Calculated properties

Crystal	Space group	Case	Functional	Remark	Result	measured
AlGaIn₂N₄	I-4, No. 82	ε_biax = +3% in the (001) plane, all other strains zero	PBEsol	-	⟨dNN⟩ 2.010 angstrom; smallest first-neighbour distance of aluminum 1.937 angstrom; longest Al–X distance (X = first-shell neighbor) 1.937 angstrom	-
O₆Sn₂SrZn	P4/mmm, No. 123	-	PBE	without LO-TO splitting	highest optical phonon frequency at Γ 804 1/cm	-
Ge₇Mo₄Si	Pm, No. 6	(001) in-plane biaxial strain of +1.5%	r²SCAN	-	electronic DOS in a window of about ±0.4 eV centered on the Fermi energy 0.137 states/eV per atom; strain energy 7.332 meV per atom; direction-averaged in-plane stress σip (positive for tension) 5.104 GPa	-
alpha-INZr	Pmmn, No. 59	-	PBE+D3(BJ)	-	Voigt–Reuss–Hill shear modulus 27.41 GPa; Young's modulus (Voigt–Reuss–Hill average) 66.98 GPa; ν_VRH 0.222	-
CdZnS2	R3m	-	PBEsol	-	relative total energy (P3m1 phase taken as zero) -0.89 meV per atom	-
hcp Hf	P6₃/mmc, No. 194	-	LDA	doubtful	Fermi-surface average of vF 3.367 10⁵ m/s	-
GeMgN₂	P3m1, No. 156	-	PET-OMat-S+D3(BJ) (machine-learned potential)	-	Voigt–Reuss–Hill shear modulus 73.14 GPa; Young's modulus (Voigt–Reuss–Hill average) 185.4 GPa; elastic stiffness coefficient c11 240.4 GPa; elastic stiffness coefficient c12 93.13 GPa; elastic stiffness coefficient c13 58.61 GPa; elastic stiffness coefficient c33 295.1 GPa	-
TaWS4	Cm	+2.4% uniaxial strain along [100]	r²SCAN	-	theoretical band gap 0.00 eV	-
CoGeNi₃Si₃	Pm, No. 6	(010) in-plane biaxial strain of +1%	WC	-	electronic DOS in a window of about ±0.2 eV centered on the Fermi energy 0.298 states/eV per atom	-
defect chalcopyrite ZnGa2Se4	I-4	+2% biaxial strain in the (001) plane	PBE	-	unit-cell parameter a 5.742 angstrom; c 10.86 angstrom; theoretical density 4.829 g/cm^3; ⟨dNN⟩ 2.466 angstrom; smallest first-neighbour distance of zinc 2.515 angstrom; longest Zn–X distance (X = first-shell neighbor) 2.515 angstrom	unstrained ZnGa2Se4 (defect chalcopyrite, I-4): a = 5.496, c = 10.99 Å (298 K, structure uncertain), density = 5.21 g/cm³ (structure uncertain)
Mo₂N₅TiZr₂	R-3m, No. 166	-	WC	doubtful: the k-mesh, or the interpolation on it, may be too coarse	electronic DOS in a window of about ±0.2 eV centered on the Fermi energy 0.511 states/eV per atom	-
NbS₄Ta	P-6m2, No. 187	(0001) in-plane biaxial strain of +1.6%	LDA	-	electronic DOS in a window of about ±0.2 eV centered on the Fermi energy 0.906 states/eV per atom	-
Si2C	Fd-3m	-	PBEsol	-	heat of formation 0.59 eV atom⁻¹	-
As₂Cr₄Sc	P4₂/mnm, No. 136	-	PBE	-	unit-cell parameter a 6.984 angstrom; c 4.024 angstrom	-
cubic perovskite BaO₃Ti	-	(110) in-plane biaxial strain of +1.6%	rigid-ion Morse (force field)	-	strain energy 6.866 meV per atom; direction-averaged in-plane stress σip (positive for tension) 5.231 GPa	-
GeNiPtSi	P2₁/m, No. 11	+3% strain along the [010] axis, no transverse cell relaxation	revTPSS	-	electronic DOS in a window of about ±0.2 eV centered on the Fermi energy 0.377 states/eV per atom	-
Ba₃Nb₂O₉Sn	P-3m1, No. 164	-	PBEsol	-	reciprocal of the direction-averaged inverse hole effective mass 0.500 m0	-
zinc-blende ZnS	F-43m	-1% biaxial strain in the (111) plane	PET-OMat-S (machine-learned potential)	-	volume per atom 19.9 Å^3/atom	unstrained ZnS (F-43m): volume = 20.51 Å³/atom (diffraction)
AlCl₂NbSb₂	P2/m, No. 10	-	rev-vdW-DF2	-	heat of formation -0.45 eV atom⁻¹	-
In₆NP₃Sb₂	P3m1, No. 156	-2.4% strain along the [1-100] axis, no transverse cell relaxation	r²SCAN	-	strain energy 4.751 meV per atom; uniaxial stress σ (positive in tension) -2.346 GPa	-
MgO₂Zn	P3m1, No. 156	-	optB88-vdW	-	volume per atom 12.2 Å^3/atom	-
AsBInSb	R3m, No. 160	-	PET-OMAD-S (machine-learned potential)	-	volume per atom 22.8 Å^3/atom	-
Ge₃N₈Sn₃	C2, No. 5	-	r²SCAN	-	reciprocal of the direction-averaged inverse hole effective mass 1.528 m0	-
CsRbGe2Br6	P4/mmm	-	vdW-DF-cx	-	electron effective mass m* 0.13 m0	-
layered hexagonal AlN	-	at 10 GPa	PBEsol	-	lowest zone-center optical phonon frequency (negative if imaginary) 343.9 1/cm	-
spinel CoCr2O4	Fd-3m	-	PBE+U	-	heat of formation -2.13 eV atom⁻¹	formation enthalpy = -1430 kJ/mol (298 K, thermochemical tables)
HfO₈TaTi₂	Pmmm, No. 47	-	SevenNet-l3i5 (machine-learned potential)	-	B0 209 GPa	-
HfO₄Zr	Pban, No. 50	-	RPBE	-	relative total energy (P4/nbm phase taken as zero) -14.54 meV per atom	-
Ba2MgF6	P-3m1	on the lattice of Pb2MgF6	PBE	doubtful	reciprocal of the direction-averaged inverse hole effective mass 5.642 m0	-
Cd2CrO4	I4/mmm	-	PBE	-	volume per atom 11.9 Å^3/atom	-
MoN₃W₂	Amm2, No. 38	(010) in-plane biaxial strain of -3%	PBE	-	unit-cell parameter a 2.801 angstrom; cell length b 2.940 angstrom; c 14.49 angstrom; theoretical density 14.07 g/cm^3; ⟨dNN⟩ 2.147 angstrom; smallest first-neighbour distance of nitrogen 2.121 angstrom	-
SnTe	Pnma, No. 62	-	PBE+rVV10L	-	theoretical band gap 0.24 eV	SnTe (phase not stated): band gap = 0.3 eV (4.2 K, direct, band order inverted at L)